{"compound": "NaAgSc2Te2Se2", "space_group": "P4/mmm", "system": "+1.8% shear strain between [110] and [001]", "method": "LAK", "theoretical band gap E_g [eV]": 0.00}
{"compound": "ordered PdSi0.25Ge0.75", "space_group": "#107", "method": "MACE-MPA-0 (machine-learned potential)", "frequency of the lowest Γ-point optical mode (negative values denote imaginary frequencies) [cm^-1]": 32.35}
{"compound": "TiSSe", "system": "2D sheet, +3% uniaxial strain in its plane, at right angles to a shortest lattice vector, other dimensions held", "method": "DFT (PBEsol)", "DOS within ~0.2 eV of E_F [states/eV per atom]": 0.226, "total energy per atom referenced to zero strain [meV per atom]": 5.303, "uniaxial stress as force per unit width (positive for tension) [N/m]": 1.954}
{"compound": "ordered In0.75Sc0.25N", "space_group": "#6", "method": "DFT (PBE)", "mean atomic volume [Å3/atom]": 15.7}
{"compound": "Ti2MoFe", "space_group": "P2/m", "method": "DFT (PBE)", "DOS within ~0.2 eV of E_F [states/eV per atom]": 1.135, "avg. Fermi velocity v_F [10⁵ m/s]": 3.089, "spin polarization near E_F [%]": -1.75, "largest local magnetic moment (spin contribution) [μ_B]": 0.837}
{"compound": "ordered ZnS0.5Se0.5", "space_group": "#156", "method": "GW (G0W0 from PBE)", "theoretical band gap E_g [eV]": 2.46}
{"compound": "NbCoSi2", "space_group": "#47", "system": "on the lattice of HfCoSi2", "method": "DFT (PBEsol)", "magnetic moment per atom [μB per atom]": 0.00}
{"compound": "Ba2ZrPbO6", "space_group": "P4/mmm", "method": "DFT (PBE)", "frequency of the lowest Γ-point optical mode (negative values denote imaginary frequencies) [cm^-1]": 65.05}
{"compound": "Mg2TiGeO6", "space_group": "R3", "system": "-1% uniaxial strain along [0001]", "method": "rigid-ion Morse (force field)", "total energy per atom referenced to zero strain [meV per atom]": 0.820, "σ (uniaxial, tension positive) [GPa]": -2.562}
{"compound": "CsCu3S2", "space_group": "P-3m1", "method": "HSE06 hybrid DFT", "theoretical band gap E_g [eV]": 2.59}
{"compound": "ordered AlP0.5As0.5", "space_group": "#160", "method": "GW (G0W0 from PBE)", "theoretical band gap E_g [eV]": 2.03}
{"compound": "cubic perovskite barium titanate", "system": "started as Pmmm", "method": "r2SCAN+rVV10", "E_form [eV per atom]": -3.53, "lab value": "BaTiO3 (tetragonal, P4mm): formation enthalpy -1641 kJ/mol, or -3.402 eV/atom"}
{"compound": "ordered Al0.75Ga0.25P", "space_group": "#8", "method": "DFT (PBEsol)", "shortest Al–neighbor distance in the first coordination shell [angstrom]": 2.362, "longest Al bond length in the first coordination shell [angstrom]": 2.376}
{"compound": "In3GaTe2Se2", "space_group": "P3m1", "system": "-1% biaxial strain in the (0001) plane", "method": "HSE06@PBE", "theoretical band gap E_g [eV]": 1.00}
{"compound": "ordered In0.5Ga0.5S", "space_group": "#160", "method": "vdW-DF-cx", "c13 [GPa]": 13.49, "c33 [GPa]": 37.72, "c44 [GPa]": 12.07}
{"compound": "MgGeO2", "space_group": "#12", "system": "at 20 GPa", "method": "rev-vdW-DF2", "mean atomic volume [Å3/atom]": 10.2}
{"compound": "HfWO5", "space_group": "#26", "method": "HSEsol", "theoretical band gap E_g [eV]": 1.78}
{"compound": "Li2RhAl", "space_group": "F-43m", "system": "+3.6% uniaxial strain along [110], other dimensions held", "method": "MACE-MPA-0 (machine-learned potential)", "total energy per atom referenced to zero strain [meV per atom]": 7.571, "σ (uniaxial, tension positive) [GPa]": 4.810}
{"compound": "gallium selenide", "system": "2D sheet", "method": "r2SCAN meta-GGA", "length of lattice vector a [angstrom]": 3.767, "average nearest-neighbor distance [angstrom]": 2.452, "distance between the outermost atomic planes [angstrom]": 4.755}
{"compound": "orthorhombic lithium thioindate", "system": "+2.25% shear strain between [100] and [010]", "method": "PBE+D3(BJ)", "total energy per atom referenced to zero strain [meV per atom]": 0.558, "shear stress component [GPa]": 0.352}
{"compound": "neodymium cuprate", "space_group": "#139", "system": "+1.5% uniaxial strain along [100]", "method": "DFT (PBEsol)", "cell parameter along the c axis [angstrom]": 11.73, "density [g/cm³]": 7.706, "average nearest-neighbor distance [angstrom]": 2.144, "shortest Nd–neighbor distance in the first coordination shell [angstrom]": 2.292, "longest Nd bond length in the first coordination shell [angstrom]": 2.312, "mean lateral strain ε_lat [%]": -0.484, "lab value": "unstrained Nd2CuO4 (I4/mmm): a = 3.943, c = 12.155 Å (X-ray powder diffraction); unstrained Nd2CuO4 (tetragonal, I4/mmm): density 7.3 g/cm³"}
{"compound": "HfNbCN", "space_group": "#123", "system": "+1.5% biaxial strain in the (001) plane, other dimensions held", "method": "DFT-LDA", "DOS within ~0.2 eV of E_F [states/eV per atom]": 0.357, "avg. Fermi velocity v_F [10⁵ m/s]": 7.914}
{"compound": "RhCd2", "space_group": "#123", "system": "+0.8% biaxial strain in the (001) plane", "method": "DFT (PBEsol)", "relative change in the (001) interplanar spacing [%]": -0.680}
{"compound": "PbFCl-type PbFBr", "system": "on the lattice of PbFCl", "method": "DFT (PBEsol)", "hole eff. mass (directional harmonic avg.) [m₀]": 1.066}